First-principles data

We ran MS2 on tetra-auricupride (AuCu) (remark: doubtful: it includes the strain energy of another functional's geometry) and found that its enthalpy of formation is -0.07 eV atom⁻¹. In the lab, it shows a formation enthalpy of -18 kJ/mol, or -0.0932 eV per atom (at 320 K, by liquid tin solution calorimetry). When SrGa2 in P6/mmm is calculated with DFT-PBE (remark: doubtful: it includes the strain energy of another functional's geometry), the enthalpy of formation is -0.56 eV atom⁻¹. We ran DFT-PBEsol on Cu3In2GaO6 in C2/m and found that its enthalpy of formation is -1.25 eV atom⁻¹. When HfNbAl6 in Cmmm is calculated with DFT-PBEsol, the enthalpy of formation is -0.41 eV atom⁻¹.